First-principles data

We ran DFT (PBEsol) on ordered Ge0.125Si0.875 in R3 (-1% equibiaxial strain in (0001)) and found that its ε_⊥ (normal to the (0001) plane) is 0.578 %.
When CePbGa2O6 in R32 ([0001] axis strained uniaxially by -1.5%) is calculated with DFT (PBE) (remark: doubtful: the differences between the cells may be largely numerical noise or rounding), the hole effective mass (harmonic mean over directions) is 1.892 m_0.
When a 2D sheet of ordered MoSe0.5S1.5 (-1.2% uniaxial strain along the shortest lattice vector) is calculated with GFN1-xTB (tight binding), the average electron effective mass is 0.56 m_0.
When Nb6AsP5 in Cm is calculated with DFT (PBE), the d_min(As–first shell) is 2.604 Å and the first-shell As bond distance (max.) is 2.613 Å.
We ran DFT (PBE) on WMoSe4 in P-6m2 and found that its theoretical direct band gap is 1.335 eV. When WMoSe4 (alloy, P63/mmc) is measured, the smallest direct gap is 1.6 eV (80 K, reflectance).
When Fe2PtNi in I4/mmm is calculated with DFT (PBEsol) (remark: doubtful), the electronic DOS in a window of about ±0.2 eV centered on the Fermi energy is 0.607 states/eV per atom and the spin polarisation in the vicinity of the Fermi level is -41.25 %.
When ordered Cd0.5Mg0.5S in Cm is calculated with PET-OMat-S (machine-learned potential), the E_form is -1.03 eV atom⁻¹.
We ran DFT (PBE) on Sb2STe2 in R3m (+2.25% equibiaxial strain in (0001)) and found that its theoretical bandgap energy is 0.29 eV.
When 1T-HfSe2 (+0.75% equibiaxial strain in (0001)) is calculated with DFT-LDA (remark: without LO-TO splitting), the highest phonon wavenumber at q = 0 (without LO–TO splitting) is 216 1/cm.
When Sr2OBr2 in Cmmm (same cell size and shape as Sr2OCl2) is calculated with LAK, the theoretical bandgap energy is 3.57 eV.
When ZrGe2SiO8 in Cmm2 is calculated with rigid-ion Morse (force field) (remark: without LO-TO splitting), the highest phonon wavenumber at q = 0 (without LO–TO splitting) is 1002 1/cm.
When Heusler MnCo2Si is calculated with WC, the net spin moment is 1.25 μ_B/atom. Experimentally, it has a saturation moment per atom of 1.268 μB (L2_1 full Heusler, 4 K, neutron diffraction).
We ran DFT (PBEsol) on TaTiN2 in Amm2 and found that its net spin moment is 0.01 μ_B/atom.
We ran DFT-LDA on Ag4Rh2HgSi in R3m and found that its cell volume per atom is 15.3 Å^3/atom.
We ran optB86b-vdW on BaHg in Pm-3m (+2% equibiaxial strain in (001)) and found that its cell volume per atom is 35.6 Å^3/atom.
When K2PdAs2 in Cmcm is calculated with DFT (r2SCAN), the lowest optical phonon frequency at Γ (imaginary shown as negative) is 44.43 1/cm.
When ordered Sc0.5In0.5N in R-3m is calculated with DFT (r2SCAN), the cell volume per atom is 12.0 Å^3/atom.
We ran RPBE on Mg2PCl in R3m (remark: doubtful: it includes the strain energy of another functional's geometry) and found that its E_form is -0.83 eV atom⁻¹.
When InAlNSb in P3m1 is calculated with DFT-LDA (remark: doubtful), the ⟨v_F⟩ is 3.984 10⁵ m/s.
We ran DFT (PBE) on MnPO4 in Cmcm (-2% equibiaxial strain in (001)) and found that its net spin moment is 0.67 μ_B/atom.
We ran r2SCAN+D3(BJ) on GaAlPSb in Pmm2 (remark: without LO-TO splitting) and found that its highest phonon wavenumber at q = 0 (without LO–TO splitting) is 407 1/cm.
We ran PBE+U on Gd2AgC10 in Cmmm and found that its largest single-site spin moment (m_max) is 6.880 Bohr magnetons.
We ran DFT-LDA on NbP in Fm-3m and found that its cell volume per atom is 15.5 Å^3/atom.
We ran MACE-MPA-0 (machine-learned potential) on Li8VO6 in R-3 and found that its cell volume per atom is 8.6 Å^3/atom.
We ran DFT (PBE) on Al3V3N8 in R-3m and found that its lattice parameter a is 5.817 Å, its length of lattice vector c is 14.09 Å, its mass density is 4.175 g/cm^3, its average nearest-neighbor distance is 1.882 Å, its d_min(N–first shell) is 1.814 Å and its first-shell N bond distance (max.) is 2.029 Å.
When kyawthuite (BiSbO4) is calculated with DFT (PBEsol) (remark: without LO-TO splitting), the highest phonon wavenumber at q = 0 (without LO–TO splitting) is 745 1/cm. Experiment gives it a highest zone-centre phonon of 783 cm⁻¹ (powder, Raman).
We ran DFT (r2SCAN) on Pt2HgTe3 in P-3m1 (-2% equibiaxial strain in (0001)) and found that its ε_⊥ (normal to the (0001) plane) is 2.198 %.
When ScZnInC2 in P-4m2 is calculated with optB88-vdW, the E_form is 0.44 eV atom⁻¹.
We ran DFT (PBEsol) on chalcopyrite CuGaSe2 in I-42d (at 4 GPa) and found that its cell volume per atom is 20.7 Å^3/atom. As measured, CuGaSe2 (I-42d) at ambient pressure has a volume of 21.76 Å³/atom (293 K, diffraction).
We ran DFT (PBEsol) on Sn3SSe2 in I4/mmm (on the lattice of Pb3SSe2) and found that its average nearest-neighbor distance is 2.970 Å and its mean bond length between the Sn site and its 6 nearest neighbours is 3.019 Å.
When ZrSi5N8 in I-4 is calculated with DFT-LDA, the average electron effective mass is 0.99 m_0.
When ordered PbS0.25Se0.75 in R-3m is calculated with DFT (PBEsol), the cell volume per atom is 27.7 Å^3/atom.